As4U3 (I-43d, No. 220) was studied in GGA-PBEsol, where its volume equals 21 Å³ per atom.
titanite-type CaGe2O5 (C2/c, No. 15) (ε_biax = +2.4% in the (100) plane) was studied in PET-OMat-S+D3(BJ) (machine-learned potential), where its volume equals 12 Å³ per atom. When unstrained CaGe2O5 (P1) is measured, the volume is 11.28 Å³/atom (diffraction).
AgAuHf (I4mm, No. 107) was studied in vdW-DF, where its volume equals 20 Å³ per atom.
Rb2AgCrI6 (P-3m1) (spins alternating (10-10) planes) was studied in GGA-PBEsol, where its volume equals 38 Å³ per atom.
CoPt3 (Pm-3m, No. 221) (uniaxial [001] strain of +0.5%) was studied in PET-OMat-S (machine-learned potential), where its volume equals 15 Å³ per atom. Experimentally, unstrained CoPt3 (Pm-3m) has a volume of 14.06 Å³/atom (diffraction).
LuN2 (Fm-3m, No. 225) was studied in rMS-RPBEl, where its volume equals 13 Å³ per atom.
Within EAM (force field), Ti5CuAl4 (P4/mmm) is found to have a volume of 17 Å³ per atom.
Within rigid-ion Morse (force field), Ca4O10Ti3 (I4/mmm, No. 139) (under an applied pressure of 10 GPa) is found to have a volume of 11 Å³ per atom.
Within GGA-PBEsol, Li4NpO5 (I4/m, No. 87) is found to have a volume of 10 Å³ per atom.
Hf2SnSiO8 (Cmm2) was studied in MACE-MPA-0 (machine-learned potential), where its volume equals 11 Å³ per atom.
Within HSE, CPb2Si (R3m, No. 160) (under an applied pressure of 1.5 GPa) is found to have a volume of 21 Å³ per atom.
Within r²SCAN, CuPtZr4 (I422, No. 97) (ε_biax = -2% in the (100) plane) is found to have a volume of 19 Å³ per atom.
Within r²SCAN, ordered Ba0.5Ca0.5YO4 (Cm, No. 8) is found to have a volume of 15 Å³ per atom.
Cl6CsV (F-43m, No. 216) was studied in HSE, where its volume equals 36 Å³ per atom.
Within SevenNet-l3i5 (machine-learned potential), AgCaSi2Zn (F222, No. 22) (I-4m2 ordering) is found to have a volume of 19 Å³ per atom.
Within PET-OMAD-S (machine-learned potential), C6Si5Sn (R3, No. 146) (uniaxial [0001] strain of -3%) is found to have a volume of 11 Å³ per atom.
Al4Co5Fe (P4/mmm, No. 123) (under an applied pressure of 20 GPa) was studied in PET-OMat-S (machine-learned potential), where its volume equals 11 Å³ per atom.
HfNbSnTi (P4mm, No. 99) (ε_biax = -1.6% in the (001) plane) was studied in PBEsol+SOC, where its volume equals 19 Å³ per atom.
Cd3PbTe4 (Pm-3m, No. 221) was studied in vdW-DF2, where its volume equals 34 Å³ per atom.
LuNaTe2 (P-6m2, No. 187) was studied in PET-OMAD-S (machine-learned potential), where its volume equals 29 Å³ per atom.
AsBiGa2 (I-42d, No. 122) (under an applied pressure of 1.5 GPa) was studied in HSE, where its volume equals 26 Å³ per atom.
BaCa2Al2Ga2 (R-3m) was studied in GGA-PBEsol, where its volume equals 26 Å³ per atom.
K2BaIrO5 (Immm) (at 2 GPa) was studied in GGA-PBEsol, where its volume equals 15 Å³ per atom.
AgSc2AsSe2 (I-4m2) was studied in r²SCAN, where its volume equals 28 Å³ per atom.
Within PET-MAD-S 1.6 (machine-learned potential), Ba2O6SbTl (Fm-3m, No. 225) (ε_biax = -1.5% in the (001) plane) is found to have a volume of 15 Å³ per atom.
Mo2S2Se2Te2W (P3m1, No. 156) (ε_biax = -2% in the (0001) plane) was studied in PET-OMat-S+D3(BJ) (machine-learned potential), where its volume equals 20 Å³ per atom.
Sb2U (P4/nmm, No. 129) was studied in MACE-MPA-0 (machine-learned potential), where its volume equals 27 Å³ per atom. Experiment gives it a volume of 26.59 Å³/atom (diffraction).
CaAuO2 (Cmmm) was studied in SevenNet-0 (machine-learned potential), where its volume equals 15 Å³ per atom.
Within GGA-PBEsol, AlBa2NbO6 (Fm-3m, No. 225) (ε_biax = +2% in the (111) plane) is found to have a volume of 13 Å³ per atom.
CsCl-type CoGa (under an applied pressure of 15 GPa) was studied in r2SCAN+SOC, where its volume equals 11 Å³ per atom. In the lab, CoGa (Pm-3m) at ambient pressure shows a volume of 11.98 Å³/atom (diffraction).
Within GGA-PBEsol, Au2GaSn2 (Cmc21, No. 36) is found to have a volume of 24 Å³ per atom.
Br2Cl4TeTl2 (I4/mmm, No. 139) was studied in HSE, where its volume equals 32 Å³ per atom.